DFT results

When HgYCsSe3 (Cmcm) is calculated with r²SCAN, the formation energy is -1.5 eV/atom.
We ran PBE0 on mercury chromium selenide (HgCr2Se4) (Fd-3m) and found that its spin moment of Cr is 3.03 μB. When it is measured, the ordered moment is 3 μB (for Cr, 2 K, saturation magnetization per Cr ion).
When Na2SiO3 (Cmc21) is calculated with vdW-DF3-opt2, the formation energy is -2.5 eV/atom. Experiment gives it a formation enthalpy of -1520 kJ/mol (298 K).
When rutile stannic oxide is calculated with r2SCAN0, the theoretical band gap is 4.4 eV. Measurements on SnO2 (P42/mnm) find a band gap of 3.6 eV (bulk).
We ran optB86b-vdW on FeSi-type osmium monosilicide (P2_13) and found that its theoretical band gap is 0.5 eV. In the lab, OsSi (P213) shows a band gap of 0.34 eV (cubic).
We ran r²SCAN on Cu3KS2 (C2/m) and found that its cohesive energy is 3.65 eV per atom.
When hexagonal perovskite Ta4Ba5O15 is calculated with HSE, the lattice constant a is 5.785 Å and the lattice constant c is 11.854 Å. Experimentally, it has a = 5.79, c = 11.802 Å (powder XRD).
We ran HSE06+D3 on rock-salt RbF (Fm-3m) and found that its isotropic shear modulus is 15.2 GPa, its isotropic Young's modulus is 39.4 GPa, its isotropic Poisson's ratio is 0.296, its elastic constant C11 is 70.6 GPa, its elastic constant C12 is 12.9 GPa and its elastic constant C13 is 12.9 GPa. In the lab, it shows a shear modulus of 13 GPa (rocksalt), a Young's modulus of 33.35 GPa (NaCl structure, polycrystal, 298 K, Voigt-Reuss-Hill average of single-crystal constants, from single-crystal elastic constants), a Poisson's ratio of 0.276 (298.15 K), a C11 of 55.2 GPa (NaCl type, single crystal, 298 K) and a C12 of 12.5 GPa (rock salt, single crystal).